With r²SCAN0, we obtain for ZrO2 in Pca2_1, #29 a calculated smallest direct gap of 6.831 eV. Experimentally, ZrO2 (monoclinic, P21/c) has a smallest direct gap of 5.3 eV (electron energy loss spectroscopy).
Calculations on Zn2NiCoSc2 in Pmma, #51 with r2SCAN yield a formation energy of -0.34 eV per atom.
With HSE06, we obtain for LiNbO3-type TiZnO3 (shear strain of +0.75% between the [0001] and [1-100] directions) a calculated smallest direct gap of 4.633 eV, an energy relative to the unstrained cell of 0.119 meV/atom and a shear stress of 0.518 GPa. In experiments on unstrained TiZnO3 (R-3), the band gap is 3.06 eV.
Calculations on Ni4Zr2HfGe2Si2 in Immm, #71 with LDA yield a density of states within about 0.4 eV of the Fermi level of 0.410 states/eV per atom.
Calculations on CaCuAs in P-6m2 with HSE06 yield a density of states within about 0.2 eV of the Fermi level of 0.123 states/eV per atom.
Calculations on Cu3AsTe4 in Pmn2_1, #31 ((001) in-plane biaxial strain of +0.75%) with r2SCAN yield a lattice constant a of 8.483 Å, a lattice constant b of 7.285 Å, a lattice constant c of 6.915 Å, a density of 6.030 g/cm³, a mean distance to the nearest neighbour of 2.563 Å and a shortest distance from Te to its first shell of neighbours of 2.540 Å.
Calculations on Mo3Nb2Se10 in Cm, #8 ((001) in-plane biaxial strain of -2.4%) with rVV10 yield a density of states within about 0.4 eV of the Fermi level of 0.342 states/eV per atom, an energy relative to the unstrained cell of 9.556 meV/atom and a mean in-plane stress, positive in tension of -3.126 GPa.
With LDA, we obtain for C7H6Cl4N2O2 in Cc (at 4 GPa) a calculated band gap of 2.51 eV.